AgIn0.5Al0.5O2 in R-3m, No. 166, configurationally random alloy by r²SCAN → mean atomic volume 12.8 Å3/atom
GeAsSe in Pnna by r2SCAN+rVV10 → mean atomic volume 25.7 Å3/atom [experiment: volume = 24.94 Å³/atom (diffraction)]
W0.619Mo0.381S2 in P63/mmc, No. 194, configurationally random alloy by r2SCAN+rVV10 → mean atomic volume 18.1 Å3/atom
Zr3Al3C5 in P63/mmc, No. 194 by r²SCAN → mean atomic volume 12.2 Å3/atom
TiMoN2 in P4/mmm, No. 123 by r²SCAN → mean atomic volume 9.9 Å3/atom
Cs3OF in P21/m by r2SCAN+rVV10 → mean atomic volume 29.7 Å3/atom
Ba3IrO7 in P4/mbm, No. 127 by r²SCAN → mean atomic volume 15.8 Å3/atom
PaNBr in R-3m, No. 166 by r2SCAN+rVV10 → mean atomic volume 21.9 Å3/atom